Computed values

| Crystal | Symmetry | System | Theory | Remark | Calculated band gap [eV] | experimental value |
|---|---|---|---|---|---|---|
| GaPO4 | I-4 | - | hybrid DFT (HSE06) | - | 6.86 | GaPO4 (P3121): band gap = 7.1 eV |
| Nb5RuSi2 | P-4m2 | - | rev-vdW-DF2 | - | 0.00 | - |
| YIrAs | I41md | - | MS0 | - | 0.00 | - |
| Ta2Mo2CoIrRh2 | Pmmm | superlattice period 2 + 2 | hybrid DFT (HSE06) | - | 0.00 | - |
| Y2Hf4C3N3 | P2/m | 1 + 1 superlattice | DFT (r2SCAN) | - | 0.00 | - |
| Ta4VW | Pmmm | superlattice period 1 + 1 | hybrid DFT (HSE06) | - | 0.00 | - |
| zircon-type LuCrO4 | - | - | DFT (r2SCAN) | - | 0.00 | - |
| monoclinic Cu2SnS3 | - | - | PBEsol+D3(BJ) | - | 0.00 | - |
| AlSbGa2Se4Te2 | R3m | superlattice period 2 + 2 | rev-vdW-DF2 | doubtful | 0.00 | - |
| Sc3Ru2Fe | P4/mmm | - | hybrid DFT (HSE06) | - | 0.00 | - |
| WIr2Pt2 | P4/m | superlattice period 1 + 1 | r2SCAN-L | - | 0.00 | - |
| SrYLuH8 | Pmmm | superlattice period 1 + 1 | DFT (LDA) | - | 0.00 | - |
| CdHgC2N4 | R-3m | superlattice period 1 + 1 | r2SCAN+D3(BJ) | - | 1.82 | - |
| SnGeSe4 | I-4 | superlattice period 3 + 3 | DD-PBE0 | - | 2.29 | - |
| Sc2Rh4Ni2BC | P4/mmm | superlattice period 1 + 1 | MS2 | - | 0.00 | - |
| USbSe | P4/nmm | - | BEEF-vdW | - | 0.00 | - |
| InGaBiAs | P-4m2 | superlattice period 2 + 2 | DFT-PBEsol | - | 0.00 | - |
| Mo3W3Ge2 | R-3 | superlattice period 2 + 2 | DFT-PBEsol | - | 0.00 | - |
| Ir3Co | I4/mmm | - | DFT-PBEsol | - | 0.00 | - |
| BaCaCuZn4Ge3 | Pmm2 | 1 + 1 superlattice | hybrid DFT (HSE06) | - | 0.00 | - |
| Ti2TaNb | P21/m | 2 + 2 superlattice | r2SCAN+SOC | - | 0.00 | - |
| TiCu2Al | P4/mmm | - | WC | - | 0.00 | - |
| MnCoZn2 | P4/mmm | - | hybrid DFT (HSE06) | - | 0.00 | - |
| Ge4SeSTe2 | Pm | 2 + 2 superlattice | r2SCAN+rVV10 | doubtful: the gap is so narrow that the bands may be crossed or inverted | 0.08 | - |
| YSe2 | Immm | - | HSEsol | doubtful: the cell's symmetry or starting geometry may have kept it from a lower structure | 0.00 | - |
| 1T-NbS2 | P-3m1 | - | vdW-DF | - | 0.00 | NbS2 (phase not stated): band gap = 0 eV (a metal, no gap) |
| Sc2Ru3Co | R-3m | - | hybrid DFT (HSE06) | - | 0.00 | - |
| YNiPtB2C | Cmme | superlattice period 1 + 1 | HISS+SOC | - | 0.00 | - |
| Pt2InGaSi2 | P-4m2 | superlattice period 1 + 1 | hybrid DFT (HSE06) | - | 0.00 | - |
| YScN2 | P4/mmm | superlattice period 3 + 3 | evGW@r2SCAN | - | 0.93 | - |
| La2Rh4Si4ON | P4/nmm | superlattice period 2 + 2 | PBEsol+DMFT | - | 0.00 | - |
| Ta6GaPt | Pm-3 | - | LDA (VWN) | - | 0.00 | - |